We ran r2SCAN meta-GGA on Zr2Al (I4/mcm) (+1.5% uniaxial strain along [100]) (remark: without LO-TO splitting) and found that its top zone-centre optical mode is 367 cm⁻¹.
When gold bismuth sulfide (Au₃BiS₄) (I4̄2m, no. 121) is calculated with PET-OMAD-S (machine-learned potential) (remark: without LO-TO splitting), the top zone-centre optical mode is 277 cm⁻¹.
When rubidium thallium chloride (Rb₃TlCl₄) (I4/mmm, no. 139) is calculated with DFT (PBEsol) (remark: without LO-TO splitting), the top zone-centre optical mode is 129 cm⁻¹.
When CaYCdAg (F-43m) is calculated with MACE-MPA-0 (machine-learned potential) (remark: without LO-TO splitting), the top zone-centre optical mode is 160 cm⁻¹.
When Be₄K₄AsP₃ (Imm2, no. 44) is calculated with HSE12 (remark: without LO-TO splitting), the top zone-centre optical mode is 636 cm⁻¹.
When LaPdZn2Al (Imm2) is calculated with MACE-MPA-0 (machine-learned potential) (remark: without LO-TO splitting), the top zone-centre optical mode is 218 cm⁻¹.
We ran SevenNet-l3i5 (machine-learned potential) on the Ta-V-Cr-Co compound Ta₆VCr₂Co₃ (Immm, no. 71) (remark: without LO-TO splitting) and found that its top zone-centre optical mode is 226 cm⁻¹.
We ran r2SCAN meta-GGA on scandium yttrium oxide (ScYO₃) (R3̄, no. 148) (remark: without LO-TO splitting) and found that its top zone-centre optical mode is 620 cm⁻¹.
When the Sr-Pd compound Sr₂Pd (I4/mmm, no. 139) is calculated with SevenNet-l3i5 (machine-learned potential) (remark: without LO-TO splitting), the top zone-centre optical mode is 143 cm⁻¹.
When Sc₃As₂S (Immm, no. 71) ((100) plane strained biaxially by -2%) is calculated with PET-MAD-S 1.6 (machine-learned potential) (remark: without LO-TO splitting), the top zone-centre optical mode is 296 cm⁻¹.
When Ga5P2As3 (Cm) (at 6 GPa) is calculated with MACE-MPA-0 (machine-learned potential) (remark: without LO-TO splitting), the top zone-centre optical mode is 375 cm⁻¹.
When the Ag-Al compound Ag₃Al (Cmmm, no. 65) is calculated with r2SCAN meta-GGA (remark: without LO-TO splitting), the top zone-centre optical mode is 214 cm⁻¹.
When PdSb₂ (palladium diantimonide) (Pnnm, no. 58) (-2.4% axial strain in the [010] direction) is calculated with HSE06 hybrid DFT (remark: without LO-TO splitting), the top zone-centre optical mode is 222 cm⁻¹.
We ran PET-MAD-S 1.6 (machine-learned potential) on Ru2Al3 (I4/mmm) (remark: without LO-TO splitting) and found that its top zone-centre optical mode is 411 cm⁻¹.
When Pt₂TaS₂Se₄ (P3m1, no. 156) is calculated with r²SCAN+rVV10 (remark: without LO-TO splitting), the top zone-centre optical mode is 337 cm⁻¹.
We ran r2SCAN meta-GGA on chalcopyrite SnBeP₂ (remark: without LO-TO splitting) and found that its top zone-centre optical mode is 566 cm⁻¹.
When the Nb-V-Mn compound Nb₂VMn₃ (P4/mmm, no. 123) (under biaxial strain of +3% in the (110) plane, other dimensions fixed) is calculated with r2SCAN meta-GGA (remark: without LO-TO splitting), the top zone-centre optical mode is 315 cm⁻¹.
When Cd₄SeTe₃ (Cmmm, no. 65) is calculated with PET-MAD-S 1.6 (machine-learned potential) (remark: without LO-TO splitting), the top zone-centre optical mode is 136 cm⁻¹.
When the Hf-Ag-Au compound HfAg₂Au (I4/mmm, no. 139) (in the TiAg₂Au lattice) is calculated with DFT (PBEsol) (remark: without LO-TO splitting), the top zone-centre optical mode is 196 cm⁻¹.
When hafnium oxide (Hf₃O) (R3̄c, no. 167) is calculated with r2SCAN meta-GGA (remark: without LO-TO splitting), the top zone-centre optical mode is 451 cm⁻¹.
When cubic boron arsenide (F4̄3m, no. 216) (+0.8% axial strain in the [110] direction) is calculated with PET-OMat-S (machine-learned potential) (remark: without LO-TO splitting), the top zone-centre optical mode is 686 cm⁻¹. In the lab, unstrained BAs (zinc blende, F-43m) shows a highest zone-centre phonon of 698 cm⁻¹ (single crystal, 294 K, Raman spectroscopy).
When PdSe₂Br₂Cl₄ (P1̄, no. 2) (under an applied pressure of 6 GPa) is calculated with PET-OMAD-S+D3(BJ) (machine-learned potential) (remark: doubtful: the cells may differ in a second way, such as a distortion that only some of them made, so their differences needn't come from the stated change; without LO-TO splitting), the top zone-centre optical mode is 397 cm⁻¹.
We ran GAM on cubic Laves phase Cr₂Ta (remark: without LO-TO splitting) and found that its top zone-centre optical mode is 436 cm⁻¹.
We ran HSEsol on the Ag-La-Y compound Ag₄LaY (F4̄3m, no. 216) (remark: without LO-TO splitting) and found that its top zone-centre optical mode is 188 cm⁻¹.